Task: estimate the DFT (r2SCAN) result for SnCrNa2I6 in R3.
Answer: heat of formation -1.02 eV per atom

Task: estimate the r2SCAN+rVV10 result for Zr6CO5 in P4/mmm.
Answer: V/N 12.9 A^3/atom

Q: What does DFT (r2SCAN) give for NbSi in Cmcm?
A: The mean density of states in a window of roughly ±0.2 eV centred on EF is 0.507 states/eV per atom, the average Fermi velocity is 5.495 10⁵ m/s, the GH is 106.2 GPa, the Young's modulus (Voigt–Reuss–Hill average) is 270.1 GPa, the isotropic Poisson ratio (VRH) is 0.271 and the polycrystalline longitudinal elastic wave velocity vl is 7.180 km s⁻¹.

Q: What does SevenNet-l3i5 (machine-learned potential) give for Zn2Sn2AsBiSb2 in C2?
A: The V/N is 31.7 A^3/atom.

Task: estimate the hybrid DFT (HSE06) result for Ni2Ge in P6_3/mmc (-1% biaxial strain in the (0001) plane).
Answer: mean density of states in a window of roughly ±0.2 eV centred on EF 0.402 states/eV per atom, total energy per atom referenced to zero strain 3.073 meV/atom and mean biaxial stress (tension positive) -4.467 GPa

Q: What does DFT (PBEsol) give for LaO2 in C2/m?
A: The unit-cell edge length a is 6.747 Å, the lattice constant b is 4.094 Å, the unit-cell parameter c is 6.606 Å, the crystallographic density Dx is 6.278 g/cm^3, the mean NN distance is 2.085 Å and the lattice parameter β (conventional cell) is 97.68 deg.

Q: What does hybrid DFT (HSE06) give for SnPtBa in P-6m2?
A: The heat of formation is -0.82 eV per atom.

Q: What does DD-r2SCANH give for AuGaS2 in R-3m (on the lattice of AuAlS2)?
A: The theoretical bandgap is 1.49 eV.

Task: estimate the DFT (r2SCAN) result for CuAgSb in F-43m (-4.5% biaxial strain in the (001) plane, other dimensions held).
Answer: mean density of states in a window of roughly ±0.2 eV centred on EF 0.302 states/eV per atom, average Fermi velocity 10.73 10⁵ m/s, total energy per atom referenced to zero strain 54.21 meV/atom and mean biaxial stress (tension positive) -11.33 GPa

Task: estimate the DFT-LDA result for BiYF6 in Fm-3m (remark: doubtful).
Answer: average electron effective mass 0.90 m_0

Task: estimate the TASK result for CaMg2BiAs in P3m1.
Answer: theoretical bandgap 1.89 eV

Q: What does MACE-MPA-0 (machine-learned potential) give for MgSbSe2I in C2/m?
A: The bulk modulus B is 25 GPa.

Task: estimate the hybrid DFT (HSE06) result for RhLiF4 in Cmmm.
Answer: lowest zone-center optical phonon frequency (negative if imaginary) 70.76 cm-1

Task: estimate the DFT (r2SCAN) result for Hg2As3P in Pc.
Answer: harmonic average of the effective mass of holes over crystal directions 0.511 m_0, highest Γ-point phonon frequency of the simulation cell 350.7 cm-1 and enthalpy of mixing ΔH_mix from the Pna21 end members HgP2 and HgAs2 20.01 meV/atom

Q: What does MACE-MPA-0 (machine-learned potential) give for GaTaZrC in P-3m1?
A: The GH is 89.50 GPa, the Young's modulus (Voigt–Reuss–Hill average) is 223.5 GPa, the elastic stiffness c11 is 268.7 GPa, the elastic stiffness c12 is 93.87 GPa, the elastic stiffness c13 is 95.97 GPa and the elastic stiffness c33 is 228.6 GPa.

Task: estimate the MACE-MPA-0 (machine-learned potential) result for SrCu2Sn in R-3m.
Answer: V/N 23.7 A^3/atom

Q: What does hybrid DFT (HSE06) give for HfNb5 in C2/m?
A: The mean density of states in a window of roughly ±0.2 eV centred on EF is 1.122 states/eV per atom.

Task: estimate the DFT (PBEsol) result for Ag2B2TeSe3 in C2.
Answer: heat of formation 0.01 eV per atom

Task: estimate the DFT (r2SCAN) result for TaGaBa2O6 in Fm-3m (remark: doubtful).
Answer: average electron effective mass 1.24 m_0

Q: What does TM give for TaKF6 in Fm-3m?
A: The theoretical lowest direct bandgap is 6.476 eV.

Task: estimate the BEEF-vdW result for Sn2Au2Sr in P2_1/m.
Answer: V/N 27.0 A^3/atom

Q: What does DFT (PBEsol) give for A15 SnMo3 (+1.6% biaxial strain in the (110) plane)?
A: The mean density of states in a window of roughly ±0.2 eV centred on EF is 0.610 states/eV per atom, the total energy per atom referenced to zero strain is 10.05 meV/atom and the mean biaxial stress (tension positive) is 6.075 GPa.

Q: What does DFT (PBEsol) give for WAs2 in C2/m (+1% uniaxial strain along [010])?
A: The mean density of states in a window of roughly ±0.2 eV centred on EF is 0.388 states/eV per atom, the total energy per atom referenced to zero strain is 1.086 meV/atom and the uniaxial stress (tension positive) is 1.984 GPa.

Q: What does DFT (PBEsol) give for Si7C in Pmm2 (-2.4% uniaxial strain along [010])?
A: The theoretical bandgap is 0.00 eV.

Q: What does GFN1-xTB (tight binding) give for SiGe9 in I-4m2 (remark: without LO-TO splitting)?
A: The ω_max(Γ) is 309 cm-1.

Q: What does SCAN+rVV10 give for B4P2AsSb in Amm2 (remark: doubtful)?
A: The average electron effective mass is 0.39 m_0.

Q: What does PET-OMat-S (machine-learned potential) give for VLa2MgO6 in R-3?
A: The lowest zone-center optical phonon frequency (negative if imaginary) is 44.08 cm-1.

Task: estimate the hybrid DFT (HSE06) result for MgGeAs2 in I-42d.
Answer: V/N 24.6 A^3/atom

Task: estimate the DFT (r2SCAN) result for NiNa2O2 in P-3m1.
Answer: net spin moment 0.31 μB/atom

When unstrained SnZnCu2S4 (I-4) is measured, the volume is 20.02 Å³/atom (293 K, diffraction).
Q: What does PET-OMat-S+D3(BJ) (machine-learned potential) give for kesterite SnZnCu2S4 (-3% uniaxial strain along [001])?
A: The V/N is 19.4 A^3/atom.

Task: estimate the DFT (r2SCAN) result for Al2Cs2N2S in C2/m (remark: without LO-TO splitting).
Answer: ω_max(Γ) 694 cm-1

Q: What does DFT (r2SCAN) give for RaRbF6 in Pm-3 (-2% uniaxial strain along [001])?
A: The mean density of states in a window of roughly ±0.2 eV centred on EF is 1.320 states/eV per atom, the total energy per atom referenced to zero strain is 0.439 meV/atom and the uniaxial stress (tension positive) is -0.434 GPa.